compound; symmetry; case; method; remark; result; lab value
Sc2ZnO4; R3m; nitrogen replacing oxygen (site 2 of 4), 1-in-16 replacement; MS-PBEl; doubtful: it includes the strain energy of another functional's geometry; ΔE_sub 5.6 eV; -
Pt6Ga8Ge(10-11) surface; R-3; 11.8 Å thick film; DFT (r2SCAN); -; γ_surf 1.3 J/m2; -
ordered MoS1.2Se0.8; Cm; sheet, layer number N = 1; rVV10; -; ionization potential 5.8 eV; -
ordered SrHf0.5Zr0.5Sb2; P2/m; -; DFT (r2SCAN); doubtful; DOS near EF (about ±0.4 eV) 0.192 states/eV per atom; -
Ta4Pt; I4/m; -; HSEsol; -; DOS near EF (about ±0.4 eV) 0.578 states/eV per atom; -
InCoTiS3; P21/m; -; DFT (r2SCAN); -; "DOS near EF (about ±0.4 eV) 0.286 states/eV per atom; spin polarization near the Fermi level -39.95 %; maximum spin magnetic moment on a single atom 1.735 μ_B"; -
Zn13Fe2S6Se9; P1; closely spaced impurity pair; r2SCAN+rVV10; -; "M_tot per cell 8 μ_B; maximum spin magnetic moment on a single atom 3.414 μ_B"; -
Cs2KRhCl6; Fm-3m; Ba substituting for K, 1 in 4; DD-r2SCANH; -; "calculated largest energy gap near the Fermi level 3.163 eV; M_tot per cell 1 μ_B; maximum spin magnetic moment on a single atom 0.321 μ_B"; -
Ta6Mo5Co; Immm; neutral molybdenum vacancy (site 3 of 3), 24-site supercell; DFT (r2SCAN); -; "average outward displacement of the defect's nearest neighbors -0.029 angstrom; displacement d_max of the most displaced host atom 0.064 angstrom"; -
Nb5Si2P; Fmmm; antimony replacing phosphorus, 1-in-4 replacement; DFT-PBEsol; -; DOS near EF (about ±0.4 eV) 0.527 states/eV per atom; -
CoCu2Al(010) surface; C2/m; 8.1 Å thick film; BEEF-vdW; doubtful: it includes the strain energy of another functional's geometry; γ_surf 1.9 J/m2; -
CdHg2Se3; Cmc21; -; PET-OMAD-S+D3(BJ) (machine-learned potential); -; V/N 28 Å^3/atom; -
Zr6FeGa2; P-62m; neutral nitrogen at an interstitial site, 27-atom simulation cell, with respect to the elemental phases; DFT (LDA); doubtful: it includes the strain energy of another functional's geometry; defect formation energy -3.5 eV; -
Fe3Sn; P63/mmc; Mn substituting for Sn, 1 in 6; DFT-PBEsol; -; "a-axis length 5.306 angstrom; c-axis length 4.246 angstrom; average bond length at the dopant site (12 nearest neighbors) 2.629 angstrom; change in average atomic volume -1.865 %"; -
TiPt3Te8; P-3m1; Rh substituting for Pt (site 1 of 2), 1 in 12; HSE06+D3(BJ); -; ΔE_sub -0.7 eV; -
La2IrPt3Ga4; C222; Si substituting for Ga (site 3 of 3), 1 in 12; hybrid DFT (HSE06); -; ΔE_sub -0.8 eV; -
Sr2PdAuIn4; Amm2; (010) surface, 11.4 Å film; rev-vdW-DF2; doubtful; DOS near EF (about ±0.2 eV) 0.584 states/eV per atom; -
WSTe; P63mc; sheet, 4 layers thick; DFT-PBEsol; doubtful; workfunction 3.2 eV; -
Sr2TaN3; C2/c; -; DFT (r2SCAN); -; V/N 18 Å^3/atom; volume 17.68 Å³/atom (diffraction)
TiNbVIr(110) surface; F-43m; 10.9 Å thick film; DFT-PBEsol; -; DOS near EF (about ±0.2 eV) 0.949 states/eV per atom; -
Lu2Au2In(100) surface; P4/mbm; 11.6 Å thick film; DFT (r2SCAN); -; DOS near EF (about ±0.2 eV) 0.732 states/eV per atom; -
Y2PdGa; Fm-3m; hafnium replacing yttrium, 1-in-16 replacement; hybrid DFT (HSE06); -; DOS near EF (about ±0.4 eV) 0.451 states/eV per atom; -
YIr2O6; P-31m; -; HSE12s; not the ground state; maximum spin magnetic moment on a single atom 0.775 μ_B; -
Li2CaI4(110) surface; C2/m; 17.3 Å thick film; LAK; -; ionization potential 6.7 eV; -